PBE+U run on ReO3-type iron trifluoride (Pm-3m, cubic), under biaxial strain of -0.8% in the (001) plane finished: V/N = 14 A^3/atom [measured: unstrained FeF3 (R-3c): volume 12.98 Å³/atom (diffraction)]
DFT-PBE run on ordered Sn0.125Si0.875C (R3m, rhombohedral) (remark: doubtful: the gap is so narrow that the bands may be inverted) finished: direction-averaged hole mass mh (harmonic mean) = 0.618 m0
PET-OMat-S (machine-learned potential) run on ordered W0.5Mo0.5O3 (Pmm2, orthorhombic), under biaxial strain of +1.2% in the (001) plane finished: V/N = 15 A^3/atom
DFT-PBEsol run on barium iron tantalate (Ba2FeTaO6) (P4/mmm, tetragonal), under an applied pressure of 12 GPa finished: V/N = 12 A^3/atom
MACE-MPA-0+D3(BJ) (machine-learned potential) run on LaYAl2O6 (P4/mmm) finished: V/N = 10 A^3/atom
DFT-HSE06 run on CdCoF4 (Cmmm, orthorhombic) finished: maximum spin magnetic moment on a single atom = 2.783 μB
DFT-PBE run on GeN4Si2 (R3m, rhombohedral) finished: static dielectric constant κ = 14
LAK run on Ru2S2SeSn (Pc, monoclinic), under biaxial strain of +2% in the (010) plane (remark: doubtful: the gap is so narrow that the bands may be crossed or inverted) finished: calculated lowest direct bandgap = 0.130 eV
PBE+D3(BJ) run on MoS4Sn (Cm, monoclinic), uniaxial [010] strain of +0.8% finished: V/N = 20 A^3/atom
DFT (LDA) run on Au4Cu3PdSn4 (C2/m, monoclinic), uniaxial [001] strain of -3.6% finished: V/N = 17 A^3/atom
PBE+SOC run on AgGaY2 (P4/mmm, tetragonal), under an applied pressure of 6 GPa finished: density of electronic states g(E) within roughly 0.2 eV on either side of the Fermi level = 0.632 states/eV per atom
DFT-r2SCAN run on ScAsSe2Te, sheet (remark: doubtful) finished: valence band maximum below the vacuum level = 6.6 eV